DFT results

The (001) surface of tetragonal lithium iron dioxide [I41/amd] (8.1 Å film) was studied in DFT-PBEsol, where its calculated bandgap energy equals 0.00 eV.
Within revPBE, the (010) surface of orthorhombic NbW2Mo intermetallic [Cmm2] (6.7 Å film) is found to have a calculated bandgap energy of 0.00 eV.
Within DFT (LDA), the (11-20) surface of hexagonal ClFTi [P63/mmc] (8.1 Å film) (remark: doubtful: the gap is so narrow that the bands may be crossed or inverted) is found to have a calculated bandgap energy of 0.06 eV.
Within HSE06@PBE, monoclinic GeN2OSi [Cc] is found to have a calculated bandgap energy of 5.18 eV.
Experiment gives bulk SiO2 (α-quartz, P3121) a band gap of 8.9 eV. The (001) surface of low cristobalite (silicon(IV) oxide) (7.0 Å film) was studied in HSE06@PBE, where its calculated bandgap energy equals 5.50 eV.
Experiment gives bulk AgCl (Fm-3m) a band gap of 3.3 eV (approximate). Within DFT-HSE06, the (001) surface of rock-salt AgCl [Fm-3m] (16.8 Å film) is found to have a calculated bandgap energy of 2.54 eV.
Within DFT-PBE, a sheet of lead monosulfide is found to have a calculated bandgap energy of 1.37 eV.
The (11-20) surface of trigonal AsIn3Sb2 [P3m1] (9.0 Å film) was studied in DFT-PBEsol, where its calculated bandgap energy equals 0.73 eV.
When bulk InSb (zincblende, F-43m) is measured, the band gap is 0.18 eV (298 K). The (110) surface of zinc-blende InSb [F-43m] (9.4 Å film) was studied in DFT (LDA), where its calculated bandgap energy equals 0.62 eV.
Within r²SCANh, trigonal indium aluminum gallium nitride In3Al2GaN6 [P31m] is found to have a calculated bandgap energy of 1.98 eV.
In the lab, bulk RbGeCl3 (P21/m) shows an optical gap of 3.9 eV (powder, UV-visible absorption edge). The (100) surface of monoclinic rubidium germanium trichloride [P21/m] (10.9 Å film) was studied in SCAN, where its calculated bandgap energy equals 4.13 eV.
Within DFT (LDA), monoclinic Al2As3Ga4P2Sb [Cm] is found to have a calculated bandgap energy of 0.38 eV.